First-principles data

PtCu3 [Pm-3m], (111) surface, 8.6 Å film; WC; WF 5.00 eV
ε-Ag3Sn, (1 0 0) face, 4.8 Å film; PBE+D3; WF 4.36 eV
TaWSe4 [Pmmn], 2D form, 2 layers; PBE+D3(BJ); WF 5.33 eV
O3-sodium cobalt oxide, (11-20) face, 4.3 Å film; PBE; WF 3.27 eV
graphite (carbon) [P6_3/mmc], 2D form, 2 layers; PW91 (remark: doubtful); WF 4.32 eV [experiment: C (graphene monolayer, P63/mmc): work function 4.4 eV (monolayer, UPS)]
fcc palladium, (1 1 1) face, 15.9 Å film; PBE; WF 5.22 eV [experiment: work function 5.68 eV (single crystal, (111) face, photoelectron threshold yield in ultrahigh vacuum)]
nickel diarsenide, slab cut parallel to the (111) plane, about 10 Å thick, with Bi for the outermost As; PBEsol; WF 4.03 eV
B2 ScAg [Pm-3m], (110) surface, 12.0 Å film; r2SCAN+rVV10; WF 3.78 eV
hcp yttrium, (10-11) face, 13.6 Å film; WC; WF 3.20 eV [experiment: Y (P63/mmc): work function 3.07 eV (thermal work function)]
IrCo2Pt [I-4m2], (1 0 0) face, 7.3 Å film; PBEsol; WF 5.18 eV
Ti2IrNiSi2 [Pmn21], (100) surface, 3.7 Å film; r²SCAN; WF 4.56 eV
dibarium nitride [R-3m], (10-11) face, 6.7 Å film; r2SCAN+D3(BJ); WF 2.18 eV